Simulation summary

We ran DD-r2SCANH with spin-orbit coupling on BaMgO2 (P3_121) and found that its difference between the lowest direct and fundamental band gaps (E_dir − Eg) in DD-r2SCANH is 0.11 eV.
When AcBO3 (Pnma) is calculated with r²SCAN, the computed energy band gap is 5.6 eV.
When Ga2AlN3 (P-4m2) is calculated with r²SCAN, the average volume per atom is 11 A^3/atom.
We ran r²SCAN on a H interstitial in HfAs2 (Pnnm) and found that its net cell magnetic moment change ΔM for one added H atom is 0.00 μB.
We ran HSE06 on Ba3Ti3O6(BO3)2 (P-62m) and found that its average volume per atom is 13 A^3/atom. In experiments on Ba3Ti3O6(BO3)2 (P-62m), the volume is 13.03 Å³/atom (diffraction).
We ran r²SCAN on Pt10As3Te17 (Cm) and found that its bulk modulus is 45 GPa.
When MoTc2B (Cmcm) is calculated with r²SCAN, the shear modulus is 167 GPa and the elastic modulus is 428 GPa.
When cubic perovskite BaCrO3 is calculated with r²SCAN, the bulk modulus is 180 GPa.
When SnGe3(SeO3)8 (R-3) is calculated with HSE06, the computed energy band gap is 5.1 eV.
When PbF3 (R-3) is calculated with HSE06+D3, the net magnetic moment μ is 0.0 μB/atom.
We ran r²SCAN on Hf3GeO8 (P-43m) and found that its calculated density is 9.57 g/cm3, its energy relative to competing phases is 13 meV atom⁻¹ and its energy of cohesion is 7.11 eV atom⁻¹.
We ran r2SCAN+rVV10 on LiBaTeF (P4/nmm) and found that its energy relative to competing phases is 52 meV atom⁻¹.
We ran r²SCAN on Rh5In4Al (P2/m) and found that its bulk modulus is 176 GPa.
We ran B3LYP on LiY7Cu16O32 (P2) and found that its ΔHf is -1.7 eV atom⁻¹.
We ran PBEsol on BaGa2Si4Te12 (I422) and found that its net magnetic moment μ is 0.0 μB/atom.
We ran r²SCAN on Hf26O49Se3 (P1) and found that its fraction of the Wulff shape covered by the predominant {hkl} family is 77 %.